Computed values

Formula, Symmetry, Case, Theory, Remark, Result, experiment
MnPtPdNi, Pmmm, -, r²SCAN, doubtful: it includes the strain energy of another functional's geometry, formation energy -0.39 eV per atom, -
MoS2Te2W, P-6m2, -1% axial strain in the [0001] direction, PBE+D3(BJ), -, lowest optical phonon at the zone centre (negative if imaginary) 37.87 cm⁻¹, -
HgMn, Pm-3m, -, DFT-LDA, -, volume 16.0 Å³ per atom, volume 18.21 Å³/atom (diffraction)
HgS2Zn, P63mc, +2.25% axial strain in the [1-100] direction, GGA-PBE, -, "hole mass (harmonic mean over directions) 0.143 m_e; energy relative to the unstrained cell 1.979 meV/atom; uniaxial stress, positive in tension 1.283 GPa", -
hexagonal magnesium diboride, -, -, PBEsol+D3(BJ), -, density of states at the Fermi level 0.230 states/eV per atom; mean Fermi velocity 8.543 10⁵ m/s, -
cubic LAO, Pm-3m, -, GGA-PBEsol, doubtful: it includes the strain energy of another functional's geometry, energy relative to the I4/mcm structure 5.10 meV/atom, -
Cd6SSeTe4, P3, +2.4% axial strain in the [1-100] direction, r²SCAN, -, mean transverse strain -0.847 %, -
CdHgS8Zn6, P3m1, -, Stillinger-Weber (force field), -, shear modulus (Hill average) 28.73 GPa; Young's modulus (Hill average) 77.20 GPa; elastic constant C11 124.5 GPa; elastic constant C12 60.72 GPa; elastic constant C13 60.68 GPa; elastic constant C33 127.0 GPa, -
CsCl-type LiPb, -, -, PBE+D3, -, bulk modulus 37 GPa, -
Ba2O6RuTi, P4/mmm, -, GGA-PBEsol, -, bulk modulus 184 GPa, -
S6SnSr2V, P-3m1, P = 1.5 GPa, GGA-PBE, -, net magnetic moment 0.10 μB per atom, -
Al4AsSb3, Amm2, -, GGA-PBEsol, -, longitudinal speed of sound in a polycrystal 4.881 km/s; transverse speed of sound in a polycrystal 2.731 km/s; elastic Debye temperature 299.2 K, -
monoclinic AlNbO4, C2/m, -1.5% biaxial strain in the (001) plane, SevenNet-l3i5 (machine-learned potential), without LO-TO splitting, highest zone-center phonon frequency 920 cm⁻¹, -
Bi3SbSe3Te3, Cm, "ε_biax = +3% in the (001) plane, all other strains zero", HSE06@PBE, -, theoretical smallest direct gap 1.013 eV, -
PbIn4Te7, P-3m1, -, PBE+D3(BJ), -, volume 30.7 Å³ per atom, -
FeRuSe2Te2, P2/m, "biaxial ε∥ = +1.5%, (100) plane", GGA-PBE, doubtful, "energy relative to the unstrained cell 5.782 meV/atom; mean in-plane stress, positive in tension 3.073 GPa", -
tetragonal strontium dicarbide, I4/mmm, -, rSCAN, -, volume 19.0 Å³ per atom, volume 19.09 Å³/atom (diffraction)
Si6TaTiW, P2, -, PET-OMat-S (machine-learned potential), -, volume 14.1 Å³ per atom, -
CuPt-ordered Ga2AsSb, R3m, -, LDA+SOC, -, density of states within about 0.2 eV of the Fermi level 0.041 states/eV per atom, -
CrN3Sr3, P63/m, +3% axial strain in the [1-100] direction, PET-OMat-S (machine-learned potential), -, volume 20.7 Å³ per atom, -
C2K2Pd, P-3m1, -, PET-OMAD-S (machine-learned potential), -, bulk modulus 36 GPa, -
Mg2PdZn, P4/mmm, +0.5% axial strain in the [001] direction, revTPSS, doubtful, mean Fermi velocity 9.510 10⁵ m/s, -
Hf3S5Se, P3m1, -, PET-OMAD-S+D3(BJ) (machine-learned potential), -, elastic constant C44 20.48 GPa; Poisson's ratio (Hill average) 0.216, -
Cd4Mg2S5Se, P3m1, -, GGA-PBEsol, -, volume 24.5 Å³ per atom, -
Lu3Sc5Se, P-62m, -, PET-OMat-S (machine-learned potential), -, formation energy -0.34 eV per atom, -
HgCd7S6Te2, P3m1, +1% biaxial strain in the (0001) plane, MACE-MPA-0+D3(BJ) (machine-learned potential), -, volume 28.0 Å³ per atom, -
elemental silver, Im-3m, -, r²SCAN, doubtful, energy relative to the fcc structure 24.77 meV/atom, -
SnBi2Te4, -, "sheet, on the lattice of GeBi2Te4", HSE06@PBE, -, electron affinity 3.80 eV, -
SSeW, Pm, "biaxial ε∥ = -2.4%, (001) plane", HSE06@PBE, -, theoretical band gap 1.37 eV, "SSeW (P3m1): optical gap 1.89 eV (film, 1 layer, 4 K, reflectance contrast and photoluminescence)"
CRe2SiY, Cmcm, -, r²SCAN, -, density of states within about 0.2 eV of the Fermi level 0.411 states/eV per atom, -
Hf2MoSi6, I4/mmm, -, MACE-MPA-0 (machine-learned potential), -, elastic constant C44 100.7 GPa; Poisson's ratio (Hill average) 0.256; longitudinal speed of sound in a polycrystal 5.949 km/s; transverse speed of sound in a polycrystal 3.408 km/s; elastic Debye temperature 458.0 K, -
Hf2KLaO6, Amm2, P = 8 GPa, SevenNet-l3i5 (machine-learned potential), -, volume 13.5 Å³ per atom, -